With DFT-PBEsol, we obtain for TlInSn<sub>2</sub>Bi<sub>2</sub> (space group Pc) (remark: doubtful) a density of states within about 0.4 eV of the Fermi level of 0.483 states/eV per atom.

With DFT (r2SCAN), we obtain for Fe<sub>3</sub>Ir<sub>8</sub> (space group C2/m) (shear strain of +1.12% between the [001] and [010] directions) a density of states within about 0.4 eV of the Fermi level of 0.767 states/eV per atom, a spin polarisation near the Fermi level of 0.36 % and a largest spin moment on one atom of 3.197 μB.

With DFT (r2SCAN), we obtain for Au2Pd2SnBi (space group Cmcm) (on the lattice of Au2Cu2SnBi) a density of states within about 0.4 eV of the Fermi level of 0.434 states/eV per atom.

With DFT-PBEsol, we obtain for Sr<sub>4</sub>Ni<sub>3</sub>PtIn<sub>4</sub> (space group Pm) a density of states within about 0.4 eV of the Fermi level of 0.617 states/eV per atom.

Calculations on Mn2Ga5 (space group P4/mbm) (+3.6% biaxial strain in the (110) plane, other dimensions held) with hybrid DFT (HSE06) yield a density of states within about 0.4 eV of the Fermi level of 0.338 states/eV per atom, a spin polarisation near the Fermi level of -9.99 % and a largest spin moment on one atom of 3.846 μB. In experiments on unstrained Mn2Ga5 (P4/mbm), the ordered moment is 1.777 μB (for Mn, neutron diffraction).

With TM, we obtain for GePb<sub>5</sub>C<sub>5</sub>Sn (space group Pmm2) a density of states within about 0.4 eV of the Fermi level of 0.174 states/eV per atom.

With DFT-PBEsol, we obtain for Mg2AgAu3Hg10 (space group Cm) (on the lattice of Mg2AgAu3Zn10) (remark: doubtful) a density of states within about 0.4 eV of the Fermi level of 0.233 states/eV per atom.

With DFT (r2SCAN), we obtain for Ba<sub>3</sub>Sc<sub>2</sub>Cr<sub>2</sub>As<sub>2</sub>O<sub>5</sub> (space group I4/mmm) a density of states within about 0.4 eV of the Fermi level of 0.265 states/eV per atom and a largest spin moment on one atom of 3.449 μB.

With DFT (r2SCAN), we obtain for Fe<sub>7</sub>Co<sub>2</sub>Al<sub>3</sub> (space group Immm) (67% unlike-species pairs, Immm ordering) a density of states within about 0.4 eV of the Fermi level of 0.721 states/eV per atom, a spin polarisation near the Fermi level of -54.72 % and a largest spin moment on one atom of 2.562 μB.

Calculations on Co<sub>3</sub>Pt<sub>4</sub>Cu<sub>5</sub> (space group P3m1) (+1.5% uniaxial strain parallel to [11-20]) with DFT-PBEsol yield a density of states within about 0.4 eV of the Fermi level of 0.760 states/eV per atom, a spin polarisation near the Fermi level of -33.27 %, a largest spin moment on one atom of 1.836 μB, an energy relative to the unstrained cell of 2.424 meV/atom and a uniaxial stress, positive in tension of 3.905 GPa.

With DFT-PBEsol, we obtain for CaNi<sub>2</sub>Pd<sub>2</sub>Pb<sub>6</sub> (space group Amm2) a density of states within about 0.4 eV of the Fermi level of 0.531 states/eV per atom, a shear modulus (Hill average) of 16.81 GPa, a Young's modulus (Hill average) of 46.84 GPa, a Poisson's ratio (Hill average) of 0.394, a longitudinal speed of sound in a polycrystal of 2.953 km/s and a transverse speed of sound in a polycrystal of 1.237 km/s.

With DFT (LDA), we obtain for Zr<sub>3</sub>MoSe<sub>2</sub>Te<sub>6</sub> (space group P2/m) a density of states within about 0.4 eV of the Fermi level of 0.577 states/eV per atom.

Calculations on Ta4MoSi3C8 (space group P3m1) with mBEEF yield a density of states within about 0.4 eV of the Fermi level of 0.401 states/eV per atom.

Calculations on VMo<sub>2</sub>TaSe<sub>8</sub> (space group P3m1) (uniaxially strained by +1.5% along [11-20], zero transverse strain) with DFT (LDA) yield a density of states within about 0.4 eV of the Fermi level of 0.329 states/eV per atom, a spin polarisation near the Fermi level of -9.96 % and a largest spin moment on one atom of 0.883 μB.

With DFT (r2SCAN), we obtain for RhCoAl<sub>2</sub> (space group P4/mmm) (33% unlike-species pairs, P4/mmm ordering) a density of states within about 0.4 eV of the Fermi level of 0.257 states/eV per atom, a spin polarisation near the Fermi level of 39.55 % and a largest spin moment on one atom of 0.553 μB.

Calculations on MoWCoNi<sub>2</sub>Si<sub>4</sub> (space group P1) with DFT (r2SCAN) yield a density of states within about 0.4 eV of the Fermi level of 0.462 states/eV per atom.

Calculations on Ta<sub>2</sub>Si<sub>5</sub>C<sub>4</sub>Ge<sub>3</sub> (space group R3m) (at p = 1 GPa) with DFT (r2SCAN) yield a density of states within about 0.4 eV of the Fermi level of 0.355 states/eV per atom.

Calculations on MnCd<sub>2</sub>Bi<sub>3</sub>S<sub>6</sub> (space group C2/m) (cell parameters taken from MnCo<sub>2</sub>Bi<sub>3</sub>S<sub>6</sub>) with DFT (LDA) yield a density of states within about 0.4 eV of the Fermi level of 0.406 states/eV per atom, a spin polarisation near the Fermi level of -10.68 % and a largest spin moment on one atom of 2.786 μB.

Calculations on Pt5SSe8Te (space group P3m1) (+2% biaxial strain in the (0001) plane, other dimensions held) with DFT (LDA) (remark: doubtful) yield a density of states within about 0.4 eV of the Fermi level of 0.322 states/eV per atom.

Calculations on FePbTeO<sub>6</sub> (space group P-31m) with DFT (r2SCAN) (remark: doubtful) yield a density of states within about 0.4 eV of the Fermi level of 0.297 states/eV per atom, a spin polarisation near the Fermi level of -75.24 %, a largest spin moment on one atom of 1.939 μB and an energy relative to the P312 order of 158.7 meV/atom.

With DFT-PBEsol, we obtain for CoPt6Fe5 (space group Cmmm) (at 2.5 GPa) a density of states within about 0.4 eV of the Fermi level of 0.831 states/eV per atom, a spin polarisation near the Fermi level of -36.09 % and a largest spin moment on one atom of 2.906 μB.

With MS1, we obtain for Mo<sub>3</sub>WTi<sub>2</sub>C<sub>6</sub> (space group P-3m1) a density of states within about 0.4 eV of the Fermi level of 0.442 states/eV per atom.

With DFT (r2SCAN), we obtain for PtPd2Cu9 (space group P4/mmm) (-3% uniaxial strain along [100], other dimensions held) a density of states within about 0.4 eV of the Fermi level of 0.381 states/eV per atom and a uniaxial stress, positive in tension of -6.826 GPa.

With hybrid DFT (HSE06), we obtain for NiIn (space group Cmmm) (at p = 9 GPa) a density of states within about 0.4 eV of the Fermi level of 0.289 states/eV per atom.